Computed values

DFT-HSE06 run on tetragonal In1 K1 Te2 (I4/mcm, No. 140) finished: computed bandgap energy = 1.8 eV
DD-r2SCANH run on zircon-type HoVO4 (remark: 4f levels left out) finished: computed bandgap energy = 5.5 eV; vs lab value: band gap = 3.79 eV (optical absorption)
G0W0 with spin-orbit coupling run on orthorhombic SrPbO3 (Pnma, No. 62) finished: computed bandgap energy = 1.6 eV; vs lab value: band gap = 1.76 eV (optical)
DFT-HSE06 run on monoclinic Ag2 I6 K1 Pr1 (C2, No. 5) (remark: 4f levels left out) finished: computed bandgap energy = 3.1 eV
r2SCANh run on monoclinic Fe1 S32 Ti15 (Cm, No. 8) finished: computed bandgap energy = 0.4 eV
r2SCANh run on orthorhombic Mg1 O5 V2 (Cmcm, No. 63) finished: computed bandgap energy = 3.1 eV
DD-r2SCANH with spin-orbit coupling run on tetragonal In1 S3 Sc1 (I41/amd, No. 141) finished: computed bandgap energy = 2.8 eV
DFT-HSE06 run on orthorhombic Ca1 O6 Sr2 W1 (Pmmn, No. 59) finished: computed bandgap energy = 4.3 eV; vs lab value: Ca1 O6 Sr2 W1 (P21/c): band gap = 3.6 eV (powder, diffuse reflectance)
DFT-HSE06 run on orthorhombic Ba1 Cu2 Se4 Sn1 (Ama2, No. 40) finished: computed bandgap energy = 1.6 eV; vs lab value: band gap = 1.72 eV (powder)
DD-r2SCANH with spin-orbit coupling run on triclinic H2 I3 O9 Rb1 (P1, No. 1) finished: computed bandgap energy = 5.8 eV
DD-r2SCANH with spin-orbit coupling run on orthorhombic B2 Ca1 Ga2 O7 (Cmcm, No. 63) finished: computed bandgap energy = 7.9 eV
G0W0 with spin-orbit coupling run on tetragonal Ca4 Sb2 Te1 (I-42d, No. 122) finished: computed bandgap energy = 2.1 eV
DFT-r2SCAN run on orthorhombic P3 V4 (Cmcm, No. 63) finished: computed bandgap energy = 0.0 eV
DFT-HSE06 run on wollastonite (CaSiO3) (P-1) finished: computed bandgap energy = 6.7 eV
DFT-r2SCAN run on orthorhombic Cu2 K1 Se4 Ta1 (Ama2, No. 40) finished: computed bandgap energy = 1.9 eV
DD-RSH-CAM with spin-orbit coupling run on rhombohedral Bi3 Lu1 O6 (R-3, No. 148) finished: computed bandgap energy = 4.1 eV